DFT results

hybrid DFT (HSE06) predicts that Sr₂BeTiO₅ (strontium beryllium titanium oxide) [Imma, orthorhombic] has a calculated band gap of 3.1 eV.
DFT (r2SCAN) gives ScH2 [Pnma] a calculated band gap of 0.0 eV.
hybrid DFT (HSE06) gives LiOCN [R3m, rhombohedral] a calculated band gap of 6.3 eV.
DFT (r2SCAN) gives CoRh2Zn [Fm-3m] a calculated band gap of 0.0 eV.
hybrid DFT (HSE06) predicts that LiAuF₄ (lithium gold fluoride) [I4/mcm, tetragonal] has a calculated band gap of 3.9 eV.
HSE06+D3 predicts that Zn₂SeBr₂ [P-4m2, tetragonal] has a calculated band gap of 3.3 eV.
hybrid DFT (HSE06) gives AgBiSe₂ (silver bismuth selenide) [Fdd2, orthorhombic] a calculated band gap of 0.8 eV. Experimentally, AgBiSe2 (P-3m1) has a band gap of 0.6 eV (at an unstated temperature).
an optimally tuned hybrid gives KMgP [P4/nmm] a calculated band gap of 3.0 eV.